Q: What does DFT (r2SCAN) give for a neutral palladium-site vacancy in rhombohedral PdAu (R-3m) (calculated in a cell of 32 atoms)?
A: The average outward movement of the atoms coordinating the defect site is -0.030 angstrom and the maximum host-atom displacement Δr_max is 0.048 angstrom.

Q: What does DFT-LDA give for a (111)-oriented film of Au (about 12 Å thick, with nickel in place of the outermost gold)?
A: The DOS near EF (about ±0.2 eV) is 1.630 states/eV per atom, the spin polarization ratio near the Fermi energy is -74.44 % and the maximum atom-resolved spin moment is 0.576 μB.

Q: What does DFT-LDA give for molybdenum-site iron in trigonal WMoS3Se (P3m1) (on 1 of 4 sublattice sites) (remark: doubtful: it includes the strain energy of another functional's geometry)?
A: The substitutional energy is 2.90 eV.

Task: estimate the DFT (PBE) result for the (001) surface of MnGe (P213) (4.8 Å film).
Answer: total magnetic moment per atom 1.38 μ_B/atom

Q: What does DFT (PBE) give for diamond (C)?
A: The volume per atom is 5.7 Å3/atom.
In the lab, it shows a volume of 5.67 Å³/atom (303 K, diffraction).

Task: estimate the PW91 result for palladium-site silver in cubic HfPdAl (F-43m) (25% Ag-doped) (remark: doubtful).
Answer: DOS near EF (about ±0.4 eV) 0.935 states/eV per atom

Task: estimate the DFT (PBE) result for a freestanding sheet of WSe2.
Answer: electron affinity χ 3.25 eV

Q: What does PET-OMat-S (machine-learned potential) give for the orthorhombic FeNiB2 (100) surface (Pmn21) (4.6-Å-thick slab)?
A: The specific surface energy is 2.79 J/m^2.

Task: estimate the DFT (PBEsol) result for a neutral boron-site vacancy (6-fold site) in trigonal NbFeB (P31m) (calculated in a cell of 27 atoms).
Answer: average outward movement of the atoms coordinating the defect site 0.113 angstrom and maximum host-atom displacement Δr_max 0.143 angstrom

Task: estimate the DFT (PBE) result for the trigonal Pd2In3 (10-10) surface (P-3m1) (8.0-Å-thick slab).
Answer: E_vac − EF 4.25 eV

Task: estimate the DFT (r2SCAN) result for α-quartz SiO2.
Answer: calculated E_gap 6.39 eV
Experimentally, SiO2 (P3121) has a band gap of 9.0 eV (quartz, approximate).

Q: What does PET-OMAD-S (machine-learned potential) give for orthorhombic GeSc2SeS3 (Imm2)?
A: The polycrystalline shear modulus in the Voigt-Reuss-Hill approximation is 39.29 GPa, the VRH Young's modulus is 97.99 GPa, the frequency of the highest optical mode at Γ in the computed cell is 306.7 cm-1, the excess enthalpy over a mechanical mixture of I-4m2 GeSc2Se4 and I-4m2 GeSc2S4 is 19.84 meV/atom, the Poisson's ratio (Voigt–Reuss–Hill average) is 0.247 and the polycrystalline P-wave velocity is 5.483 km/s.

Task: estimate the DFT-LDA result for rhombohedral ScSbSTe2 (R3m).
Answer: volume per atom 26.2 Å3/atom

Task: estimate the rVV10 result for scandium-site tin in trigonal Ge2Sc2Te5 (P-3m1) (on 1 of 8 sublattice sites).
Answer: a-axis lattice constant 4.248 angstrom, c-axis lattice parameter 17.27 angstrom, average of the 6 shortest interatomic distances from the doping site 3.157 angstrom and atomic volume change ΔΩ/Ω0 0.827 %

Task: estimate the PBE+D3(BJ) result for the (010) surface of Ga2AlAs3 (Imm2) (12.1 Å film) (remark: doubtful: it includes the strain energy of another functional's geometry).
Answer: specific surface energy 0.79 J/m^2

Task: estimate the DFT-LDA result for boron-site cobalt in cubic BAl3N4 (P-43m) (on 1 of 4 sublattice sites) (remark: doubtful).
Answer: total spin moment per cell 4 μB